First-principles data

The (100) facet of Ge2Si [Pmn2_1] (8.0 Å thick hydrogen-passivated film) was studied in HSE06, where its ionisation energy equals 5.00 eV. Within PBE+D3(BJ), a sheet of Sb4Se3Te3 [Cm] (1 layer thick) (remark: doubtful) is found to have an ionisation energy of 4.87 eV. Within GGA-PBEsol, the (11-20) facet of AlGaO3 [R-3] (4.9 Å thin film) is found to have an ionisation energy of 6.79 eV. A sheet of beta-GaSe [P6_3/mmc] (3 monolayers) was studied in r²SCAN, where its ionisation energy equals 5.57 eV. Measurements on GaSe (P-6m2) find an ionisation energy of 5.4 eV (ultraviolet photoemission in ultrahigh vacuum). Within LDA, the (11-20) facet of ClFPb [P6_3/mmc] (4.3 Å thin film) is found to have an ionisation energy of 6.97 eV. Within PW91, the (11-20) surface of CdGeN2 [P3m1] (6.6 Å film) is found to have an ionisation energy of 5.07 eV. The (11-20) facet of Mg2SSe [R-3m] (7.5 Å thin film) was studied in RPBE, where its ionisation energy equals 5.08 eV. Within PBE0@PBE, a sheet of MoS3SeW [Cm] (3 monolayers) (remark: doubtful) is found to have an ionisation energy of 6.16 eV.